GGA-PBEsol run on dyscrasite (Ag₃Sb) in Pmm2 finished: lowest optical phonon at the zone centre (negative if imaginary) = 60.64 cm⁻¹
GGA-PBE run on W2Se3Te in P3m1 (remark: doubtful: it includes the strain energy of another functional's geometry) finished: formation energy = -0.4 eV/atom
GGA-PBE run on tetragonal Sr₂HfSnO₆ in P4/mmm, under 4 GPa finished: lattice constant a = 4.106 Å, lattice constant c = 8.151 Å, density = 6.870 g/cm³, mean distance to the nearest neighbour = 2.206 Å, shortest distance from Sn to its first shell of neighbours = 2.018 Å, longest distance from Sn to its first shell of neighbours = 2.053 Å
PBE+D3(BJ) run on trigonal TiSn₂S₃Se₃ in P3m1 finished: lattice constant a = 3.657 Å, lattice constant c = 17.53 Å, density = 5.057 g/cm³, mean distance to the nearest neighbour = 2.577 Å, shortest distance from S to its first shell of neighbours = 2.446 Å, longest distance from S to its first shell of neighbours = 2.585 Å
GGA-PBEsol run on Y2ScInN4 in R3m finished: volume = 13 Å³/atom
HSE06@PBE run on orthorhombic bismuth tungstate in Aea2, uniaxial strain ε = -1.6% along [001] finished: calculated band gap = 3.2 eV
HSE run on triclinic InGaAl₂S₅O in P1, (001) biaxial strain, ε = -1.5% finished: calculated smallest direct gap = 2.745 eV
LDA run on molybdenum disulfide, 2D slab, +3.6% in-plane biaxial strain finished: lowest optical phonon at the zone centre (negative if imaginary) = 278.5 cm⁻¹
MACE-MPA-0 (machine-learned potential) run on trigonal Ni₂CoInSb in P3m1 finished: elastic constant C44 = 52.74 GPa, Poisson's ratio (Hill average) = 0.310, longitudinal speed of sound in a polycrystal = 4.623 km/s, transverse speed of sound in a polycrystal = 2.426 km/s, elastic Debye temperature = 322.4 K
revPBE run on cubic cobalt(II,III) oxide (remark: not the ground state) finished: largest spin moment on one atom = 2.265 μB; vs experiment: ordered moment 3.26 μB (spinel, powder, for Co, 4.2 K, neutron diffraction)
SCAN run on tetragonal Tl₂CrMnCl₆ in P4/mmm, uniaxial strain ε = -3% along [100] finished: net magnetic moment = 0.9 μB/atom
GGA-PBE run on rhombohedral Cd₂SeTe in R3m, same cell size and shape as Hg₂SeTe finished: elastic constant C44 = 12.33 GPa, Poisson's ratio (Hill average) = 0.321, longitudinal speed of sound in a polycrystal = 3.181 km/s, transverse speed of sound in a polycrystal = 1.633 km/s, elastic Debye temperature = 168.6 K